First-principles data

Within rSCAN, PtRu3 (space group R-3m) (uniaxially strained by -4.5% along [1-100]) is found to have an electronic DOS in a window of about ±0.2 eV centered on the Fermi energy of 1.003 states/eV per atom and a Fermi velocity averaged over the Fermi surface of 5.218 10⁵ m/s.
Within DFT-PBEsol, sodium metasilicate (space group Cmc21) is found to have a formation enthalpy of -2.41 eV atom⁻¹. In the lab, it shows a formation enthalpy of -1554.9 kJ/mol (298 K).
Ba3In2O6 (space group I4/mmm) was studied in DFT-r2SCAN, where its theoretical E_gap equals 1.40 eV. Experiment gives it a band gap of 2.8 eV (tetragonal, powder).
Within SevenNet-l3i5 (machine-learned potential), BaSrPb2O6 (space group P4/mmm) is found to have a Voigt–Reuss–Hill shear modulus of 56.32 GPa, an isotropic Young's modulus in the Voigt–Reuss–Hill (VRH) scheme of 143.7 GPa, a C11 of 204.0 GPa, a C12 of 59.13 GPa, a C13 of 57.01 GPa and a C33 of 205.5 GPa.